Simulation summary

r2SCAN gives Fe2PdTe4 (C2/m, no. 12) (moments alternating up-down-up-down) a largest atomic spin magnetic moment of 2.992 Bohr magnetons.

PBEsol predicts that USn3 (P4/mmm) (+4.5% biaxial strain in the (110) plane) (remark: doubtful: the result may have an error that comes from the set-up or the analysis) has a largest atomic spin magnetic moment of 2.029 Bohr magnetons.

TASK gives NbMoTiO6 (P-31c, no. 163) (remark: not the ground state) a largest atomic spin magnetic moment of 2.524 Bohr magnetons.

HSE06 predicts that VLiCs2I6 (P-3m1, no. 164) (+1% [0001] uniaxial strain) has a largest atomic spin magnetic moment of 1.990 Bohr magnetons.

PBEsol+SOC gives Al3CoAg2 (P3m1, no. 156) a largest atomic spin magnetic moment of 0.932 Bohr magnetons and a largest single-atom μ_orb (magnitude) of 0.083 Bohr magnetons.

r2SCAN predicts that fluorite-type AmO2 ((001) plane strained biaxially by +0.75%) has a largest atomic spin magnetic moment of 5.355 Bohr magnetons, a strain energy of 1.577 meV/atom and an average in-plane stress (tensile positive) of 2.907 GPa.

PBEsol predicts that hexagonal Gd2O3 (P-3m1) (+5.4% shear strain between [11-20] and [1-100]) has a largest atomic spin magnetic moment of 6.778 Bohr magnetons, a strain energy of 6.363 meV/atom and a shear stress of 2.748 GPa.

mTASK gives C14H12CoN2O10 (P-1) (at 2 GPa) a largest atomic spin magnetic moment of 2.792 Bohr magnetons.

rVV10 predicts that α-oxygen (O) (-4.5% biaxial strain in (100), no Poisson relaxation) has a largest atomic spin magnetic moment of 0.645 Bohr magnetons.

LDA+U predicts that H6VO3F3 (R3m, no. 160) has a largest atomic spin magnetic moment of 1.839 Bohr magnetons.

LDA gives MnCuO2 (P-1, no. 2) (+2% biaxial strain in (001), no Poisson relaxation) a largest atomic spin magnetic moment of 3.809 Bohr magnetons. Experimentally, unstrained MnCuO2 (triclinic, magnetically ordered, P-1) has an ordered moment of 3.05 μB (powder, for Mn, earlier neutron diffraction).

r2SCAN predicts that Am2O2BrCl (P4mm) (+2% biaxial strain in the (100) plane) has a largest atomic spin magnetic moment of 6.022 Bohr magnetons.

HSE06 gives CrV3C2N2 (P-6m2) (remark: doubtful: the run may have ended in a false, metastable or unconverged electronic or spin state) a largest atomic spin magnetic moment of 0.788 Bohr magnetons.

HISS predicts that SrMnSb2 (P4/nmm) has a largest atomic spin magnetic moment of 4.542 Bohr magnetons. Experimentally, SrMnSb2 (orthorhombic Pnma) has an ordered moment of 4 μB (single crystal, for Mn, 80 K, single-crystal neutron diffraction).

LDA+U predicts that MnCaO3 (Cmcm, no. 63) has a largest atomic spin magnetic moment of 2.808 Bohr magnetons. In experiments on MnCaO3 (orthorhombic perovskite, Pnma), the ordered moment is 2.75 μB (for Mn).

HSE06 predicts that Mn3AuN (P-4m2) has a largest atomic spin magnetic moment of 3.889 Bohr magnetons.

PBEsol+SOC predicts that Cu2UP2O10 (C2/m, no. 12) ((010) plane strained biaxially by +2%) has a largest atomic spin magnetic moment of 0.600 Bohr magnetons and a largest single-atom μ_orb (magnitude) of 0.051 Bohr magnetons.

HSE06 predicts that BaMnSb2 (P4/nmm) (on the lattice of SrMnSb2) has a largest atomic spin magnetic moment of 4.413 Bohr magnetons. Measurements on BaMnSb2 (I4/mmm) find an ordered moment of 3.95 μB (for Mn, at 4 K, by neutron diffraction, on a single crystal).

r2SCAN gives Al3Co3Nb2TaLi3 (Imm2, no. 44) (ordered Imm2 structure with 33% unlike-atom pairs) (remark: doubtful) a largest atomic spin magnetic moment of 0.134 Bohr magnetons.

r2SCAN+rVV10 predicts that MnRb3Cl5 (I4/mcm, no. 140) has a largest atomic spin magnetic moment of 4.368 Bohr magnetons.

MS0 gives Ti2V2O7 (C2/m, no. 12) a largest atomic spin magnetic moment of 1.846 Bohr magnetons.

r2SCAN+rVV10 predicts that WFeO4Cl (Pmmn, no. 59) (uudd state) has a largest atomic spin magnetic moment of 4.071 Bohr magnetons and an energy difference E − E(ferromagnetic start) of -8.245 meV per Fe atom.

HSE06 predicts that CdGdAsO (P4/nmm, no. 129) ((001) plane strained biaxially by -0.8%) has a largest atomic spin magnetic moment of 6.850 Bohr magnetons.

SCAN+rVV10 gives Cu3P2O8 (P-1, no. 2) (remark: not the ground state) a largest atomic spin magnetic moment of 0.743 Bohr magnetons. Experimentally, Cu3P2O8 (P-1) has an ordered moment of 0.68 μB (for Cu).